MgZn4S5 in Cmc21 by r²SCAN+rVV10 => compression modulus 76 GPa
Nb8InSb in P4/mmm by r2SCAN => compression modulus 160 GPa
W3B4 in Cmmm by PBEsol => compression modulus 318 GPa
Ca3Y2Te3Se2 in R3m by r2SCAN => compression modulus 53 GPa
CoAsTe in P213 by r²SCAN+rVV10 => compression modulus 120 GPa
Sc15Ru20In4Ga in I4/m by r2SCAN => compression modulus 162 GPa
Ti3W in P21/m by r2SCAN => compression modulus 137 GPa
Lu2PoS2 in Immm by r²SCAN+rVV10 => compression modulus 52 GPa
Ti2WO6 in P-31m by r²SCAN+U => compression modulus 235 GPa
SrHf(BO3)2 in R-3 by r2SCAN => compression modulus 112 GPa
magnesium aluminium oxide spinel in Fd-3m by r2SCAN => compression modulus 201 GPa; vs experiment: bulk modulus 194 GPa (cubic spinel, single crystal, high-pressure single-crystal XRD)
CaAlO(BO3) in Pccn by r2SCAN => compression modulus 90 GPa
NiWN2 in P63/mmc by r2SCAN => compression modulus 296 GPa
Lu2Al3C3N in P63/mmc by r2SCAN => compression modulus 176 GPa
Hg4MoO5 in P2/c by r²SCAN+rVV10 => compression modulus 39 GPa
La2Si2As2P3H in P21 by r2SCAN => compression modulus 65 GPa